First-principles data

HSE06 gives rhombohedral CdBiSbTe (#160) (on the lattice of CdInSbTe) a computed bandgap of 0.5 eV. r2SCAN+D3(BJ) predicts that In3Ga5P8 (P3m1) has a computed bandgap of 1.1 eV. r2SCAN+D3(BJ)-ATM gives rhombohedral ordered Cd₀.₇₅Hg₀.₂₅Se (#160) a computed bandgap of 0.4 eV. LDA predicts that tetragonal Ta-Zr-W compound Ta₃ZrW₂ (#123) (+3% uniaxial strain along [001], other dimensions held) has a computed bandgap of 0.0 eV. LDA predicts that cubic Cd-Rh-Ni-Pb compound CdRhNiPb (#216) has a computed bandgap of 0.0 eV. HSE06 predicts that tetragonal W-Fe compound W₃Fe₅ (#123) (at 4.5 GPa) has a computed bandgap of 0.0 eV. Experiment gives CdS (F-43m) a band gap of 2.5 eV (β, zincblende). LDA+SOC gives hawleyite (CdS) a computed bandgap of 0.8 eV. r2SCAN+SOC predicts that tetragonal tantalum copper silicide (TaCuSi₂) (#129) (on the lattice of HfCuSi2) has a computed bandgap of 0.0 eV. r2SCAN predicts that Heusler YAu₂In (#225) has a computed bandgap of 0.0 eV. r2SCAN gives rhombohedral nickel gallium antimonide (NiGaSb) (#166) a computed bandgap of 0.0 eV. evGW0@PBEsol predicts that monoclinic TeS₂ (#5) (+3.6% biaxial strain in the (100) plane) has a computed bandgap of 1.5 eV. In experiments on unstrained TaNO (C2/m), the band gap is 2.03 eV (powder, optical). DD-r2SCANH predicts that monoclinic TaNO (#12) (-2.4% biaxial strain in the (001) plane, other dimensions held) has a computed bandgap of 3.7 eV. HSE06 predicts that tetragonal gold copper tin antimonide (Au₂Cu₂SnSb) (#107) (-2% biaxial strain in the (001) plane) has a computed bandgap of 0.0 eV. HSE12 predicts that trigonal Mg-Y-Au-Zn compound MgYAu₂Zn₂ (#164) has a computed bandgap of 0.0 eV. r2SCAN predicts that tetragonal Fr₂AsCl₅ (#107) (+1.5% biaxial strain in the (001) plane) has a computed bandgap of 3.6 eV. LDA predicts that orthorhombic InAl₃P₃Sb (#25) (-3% biaxial strain in the (001) plane) has a computed bandgap of 0.4 eV. PBEsol predicts that monoclinic Ba-Sr-Cu-Al compound Ba₂SrCu₆Al₃ (#12) has a computed bandgap of 0.0 eV. RS-DDH gives hexagonal LiLa₂C₃O₉F (#187) a computed bandgap of 7.4 eV. PBEsol gives tetragonal LiCa₂PSe (#123) a computed bandgap of 1.2 eV. HISS+SOC gives Cu4TiS4 (I-42m) a computed bandgap of 2.7 eV. PBEsol+DMFT gives hexagonal Ta-Ni compound TaNi₅ (#189) (-4.5% uniaxial strain along [0001]) a computed bandgap of 0.0 eV. HSE06 gives WVN (P3m1) a computed bandgap of 0.0 eV. HSE06+D3 predicts that triclinic AlBr₂I (#2) (at 2 GPa) has a computed bandgap of 4.3 eV. B3LYP gives orthorhombic BaSi₆N₈O (#44) (-1.2% biaxial strain in the (001) plane) a computed bandgap of 6.1 eV. HSE06 gives orthorhombic titanium zinc silicide (TiZnSi) (#63) a computed bandgap of 0.0 eV. In experiments on ZnO (phase not stated), the band gap is 3.2 eV (near room temperature). DD-r2SCANH gives hexagonal zinc oxide (ZnO) (#186) a computed bandgap of 3.2 eV. PBE0 gives rhombohedral yttrium chromium fluoride (YCrF₆) (#148) a computed bandgap of 6.6 eV. HISS predicts that Zr2VC3 (P4/mmm) has a computed bandgap of 0.0 eV. In the lab, Sr4Ti3O10 (I4/mmm) shows a band gap of 3.39 eV (film, 49.3 nm, in the basal plane, ellipsometry and reflectivity). LC-ωPBE+SOC predicts that Sr4Ti3O10 (I4/mmm) has a computed bandgap of 8.7 eV. PBEsol gives Ag2AlBSe4 (I-4) a computed bandgap of 1.2 eV. rVV10 predicts that BiSbOS2 (P4/nmm) has a computed bandgap of 0.4 eV. revPBE0 predicts that K2PtS2 (Cmc21) has a computed bandgap of 3.2 eV.